{"formula": "kesterite Cu2ZnGeS4", "sg": "I-4", "case": "Te substituting for Ge, 1 in 5", "xc": "PBEsol", "theoretical width of the largest electronic gap close to EF [eV]": 0.723, "theoretical energy gap between occupied and unoccupied states [eV]": 0.723, "lab value": "undoped Cu2ZnGeS4 (I-4): band gap 2.25 eV (single crystal, spectroscopic ellipsometry at room temperature)"}
{"formula": "orthorhombic LuSn₂", "sg": "Cmcm, No. 63", "xc": "HSE12", "theoretical energy band gap [eV]": 0.00}
{"formula": "ZnAlPS", "case": "(11-20) film, about 13 Å thick (on the ordered crystal's own axes)", "xc": "sX-LDA", "ionization potential [eV]": 6.34}
{"formula": "rhombohedral SnGeSeTe (112̄0)", "sg": "R3m, No. 160", "case": "6.3 Å slab", "xc": "HSEsol", "theoretical lowest direct band-gap energy E_dir [eV]": 1.300}
{"formula": "trigonal HfTaSe₄", "sg": "P3̄m1, No. 164", "case": "neutral Ta-site vacancy (V_Ta), 36-atom host supercell, chemical potentials taken from the elemental phases", "xc": "r2SCAN+D3(BJ)", "formation enthalpy [eV]": 3.45}
{"formula": "YCdGa", "sg": "Cmcm", "xc": "r2SCAN", "density of states within about 0.4 eV of the Fermi energy [states/eV per atom]": 0.493}
{"formula": "YGa3", "sg": "R-3m", "xc": "vdW-DF3-opt2", "density of states within about 0.4 eV of the Fermi energy [states/eV per atom]": 0.353}
{"formula": "ilmenite NiTiO3", "sg": "R-3", "case": "Pd substituting for Ni, 1 in 8", "xc": "r2SCAN", "remark": "not the ground state", "net magnetic moment of the simulation cell (spin only) [Bohr magnetons]": 16, "largest single-site spin moment (m_max) [Bohr magnetons]": 1.662}